First-principles data

We ran rigid-ion Morse (force field) on MgZnSc4O8 (F-43m) and found that its K_0 is 163 GPa.
When monoclinic ordered Ge₀.₇₅Si₁.₂₅C (Pm) (+1.6% (100) biaxial strain) is calculated with r²SCAN, the V/N is 14 Å^3/atom.
We ran PBE+D3(BJ) on WMo3S4Se4 (P3m1) (+3% uniaxial strain along [11-20]) and found that its mean strain normal to the load axis is -0.562 %.
When trigonal AlSc₂N₃ (P3̄m1) is calculated with r²SCAN, the calculated band gap is 0.8 eV.
When orthorhombic Ru₃Co (Imm2) (-1.5% [010] uniaxial strain) is calculated with PBE+rVV10L, the V/N is 13 Å^3/atom.
We ran PET-OMat-S (machine-learned potential) on trigonal Hg₃S₂Se (P3m1) and found that its G_Hill is 16.49 GPa, its Hill-averaged Young's modulus is 44.16 GPa, its elastic stiffness c11 is 73.56 GPa, its elastic stiffness c12 is 33.64 GPa, its elastic stiffness c13 is 29.28 GPa and its elastic stiffness c33 is 79.58 GPa.
When WMo2S6 (Cm) (-1.5% biaxial strain in the (001) plane) is calculated with PBE+D3(BJ), the calculated band gap is 0.9 eV.
Measurements on MgGeO3 (R-3) find a highest zone-centre phonon of 722 cm⁻¹ (powder, Raman and infrared spectroscopy). When rhombohedral magnesium metagermanate (MgGeO₃) (R32) is calculated with rigid-ion Morse (force field) (remark: without LO-TO splitting), the ω_max(Γ) is 847 cm^-1.
We ran LDA on SnSb2Se2Te2 (R3m) (+3% uniaxial strain along [1-100]) and found that its strain energy is 4.678 meV/atom and its longitudinal stress in uniaxial tension (+) or compression (−) is 1.780 GPa.
When triclinic ordered Si₀.₅Ge₀.₅O₂ (P1) is calculated with PBE, the electron effective mass is 0.81 m_0.
When cubic Mn3Ga (Fm-3m) (+4.5% uniaxial strain along [110]) is calculated with MACE-MPA-0 (machine-learned potential), the strain energy is 12.39 meV/atom and the longitudinal stress in uniaxial tension (+) or compression (−) is 7.554 GPa.
In experiments on unstrained CoFe (wairauite, Pm-3m), the density is 8.2 g/cm³. In experiments on unstrained CoFe (simple cubic, Pm-3m), a = 2.85 Å. We ran PBEsol on B2 CoFe (Pm3̄m) (+2% [111] uniaxial strain) and found that its unit-cell parameter a is 2.809 Å, its mass per unit volume is 8.599 g/cm3, its nearest-neighbor distance averaged over all atoms is 2.420 Å, its minimum first-shell distance around Fe is 2.420 Å, its distance from Fe to its farthest first-shell neighbor is 2.473 Å and its mean strain normal to the load axis is -0.457 %.